In experiments on BaO5Ti2 (C2), the band gap is 3.4 eV (single crystal, optical absorption edge). At the r2SCANh level, BaO5Ti2 in #12 shows a computed band gap of 3.09 eV.
At the N12-SX level, AsNS2F6 in C2/m (at 8 GPa) shows a computed band gap of 2.69 eV.
At the HSE06 level, BaO9Si4 in #5 (on the lattice of PbSi4O9) shows a computed band gap of 6.51 eV.
At the GW (G0W0@HSE06) level, BaCaPH in P63mc shows a computed band gap of 3.02 eV.
According to HSE06, BiPSe5Sn2 in #36 has a computed band gap of 0.00 eV.
According to PBEsol, SbSc4SnTe2 in #10 has a computed band gap of 0.00 eV.
At the HSE06 level, Br2CsNa in #129 (on the lattice of CsAgBr2) shows a computed band gap of 5.23 eV.
According to HSE06, ZrMnTe4 in P-3m1 has a computed band gap of 0.00 eV.
According to vdW-DF2, Pb3Zn5S6Te2 in P3m1 has a computed band gap of 0.00 eV.
At the r2SCAN level, Au7Pb in #225 shows a computed band gap of 0.00 eV.
At the DD-r2SCANH level, ClF3PdTl2 in #38 shows a computed band gap of 3.65 eV.
At the r2SCAN0 level, HfZr2Se6 in P-31m (P-31m order with 33% unlike pairs) shows a computed band gap of 1.96 eV.
At the LAK level, MgPb5Se6 in #155 shows a computed band gap of 1.29 eV.
At the HSE06+D3 level, C4H8N2O2Se in #2 shows a computed band gap of 3.40 eV.
According to OFR2, Co3Ge3NiSiTi2 in #1 has a computed band gap of 0.00 eV.
At the TM level, C2Hf3NbSi2 in #156 shows a computed band gap of 0.00 eV.